First-principles data

At the GW (G0W0 from r²SCAN) level, tetragonal perovskite potassium niobate ([110], [001] shear strain component = +5.4%) shows a computed E$_{g}$ (direct) of 4.592 eV.
At the HSE06 level, NaAlSe$_{2}$ in No. 122 shows a computed E$_{g}$ (direct) of 3.635 eV and a harmonic mean of the directional hole effective masses of 0.591 m₀.
According to GLLB-SC, α-cadmium diphosphide (2 GPa) has a computed E$_{g}$ (direct) of 2.716 eV. Experiment gives CdP2 (P43212) at ambient pressure a band gap of 2.02 eV (single crystal, 293 K).
At the vdW-DF3-opt2 level, HfTiZr$_{2}$S$_{8}$ in No. 5 shows a computed E$_{g}$ (direct) of 0.721 eV.
At the HISS level, wurtzite zinc selenide in No. 186 (uniaxial [1$\bar{1}$00] strain of -0.75%) shows a computed E$_{g}$ (direct) of 2.892 eV, a harmonic mean of the directional hole effective masses of 0.366 m₀, a ΔE vs. the undeformed cell of 0.340 meV atom⁻¹ and a σ (uniaxial, tension positive) of -0.640 GPa. When unstrained ZnSe (F-43m) is measured, the hole mass is 0.6 m_e (density-of-states). When unstrained ZnSe (wurtzite, P63mc) is measured, the band gap is 2.8 eV (0 K, direct).
According to LDA, Ba$_{2}$SnTiO$_{6}$ in No. 225 has a computed E$_{g}$ (direct) of 3.157 eV.
At the HSE06 level, Be$_{2}$Cd$_{3}$Se$_{2}$Te$_{3}$ in No. 160 shows a computed E$_{g}$ (direct) of 1.425 eV.
At the revTPSS level, AuCuBi$_{2}$O$_{2}$S$_{2}$ in No. 115 shows a computed E$_{g}$ (direct) of 0.550 eV.
According to evGW@r²SCAN, C$_{10}$H$_{12}$N$_{2}$ in No. 14 (0.5 GPa) has a computed E$_{g}$ (direct) of 6.928 eV.
At the HSE06 level, Cd2SnS3 in P-3m1 shows a computed E$_{g}$ (direct) of 1.510 eV.
At the r²SCAN level, arsenic monosulfide (AsS) in No. 15 (4.5 GPa) shows a computed E$_{g}$ (direct) of 1.547 eV.
At the HSE06@PBE level, ordered Cs$_{0.75}$Rb$_{0.25}$F in No. 229 shows a computed E$_{g}$ (direct) of 8.304 eV.
According to r²SCAN, K$_{3}$NaAu$_{2}$Sb$_{2}$ in No. 6 has a computed E$_{g}$ (direct) of 1.137 eV.
According to HISS, C$_{8}$H$_{8}$BrNSe$_{2}$ in No. 4 has a computed E$_{g}$ (direct) of 2.620 eV.
At the AM05 level, zircon-type scandium vanadate in No. 141 (uniaxial [001] strain of -2.4%) shows a computed E$_{g}$ (direct) of 2.775 eV. When unstrained ScVO4 (I41/amd) is measured, the optical gap is 3.49 eV (77 K, lowest band of the luminescence excitation spectrum).
At the r²SCAN+SOC level, AuAsTe in No. 15 shows a computed E$_{g}$ (direct) of 0.829 eV.
At the LDA level, Al$_{3}$BNP$_{3}$ in No. 8 (ε$_{biax}$ = -2% in the (010) plane) shows a computed E$_{g}$ (direct) of 0.434 eV.
At the vdW-DF-C09 level, KAu$_{2}$P in No. 122 (under biaxial strain of +1.5% in the (001) plane, other dimensions fixed) shows a computed E$_{g}$ (direct) of 0.942 eV.
According to WC, SnZrGe$_{2}$O$_{8}$ in No. 111 has a computed E$_{g}$ (direct) of 1.233 eV.
At the GW (G0W0 from PBEsol) level, P$_{2}$OS$_{2}$ in No. 12 shows a computed E$_{g}$ (direct) of 1.947 eV.
At the HSE06@PBE level, Ca$_{2}$BiSbO$_{6}$ in No. 12 (with the lattice vectors of Ba$_{2}$BiSbO$_{6}$) shows a computed E$_{g}$ (direct) of 3.548 eV.
According to HSE06, SrGeBr$_{6}$ in No. 225 has a computed E$_{g}$ (direct) of 1.346 eV.
According to mBJ, SrGaTaO$_{5}$ in No. 15 (uniaxial [010] strain of +1.5%) has a computed E$_{g}$ (direct) of 5.078 eV.
According to LDA, carbon diselenide (CSe$_{2}$) in No. 60 has a computed E$_{g}$ (direct) of 1.687 eV.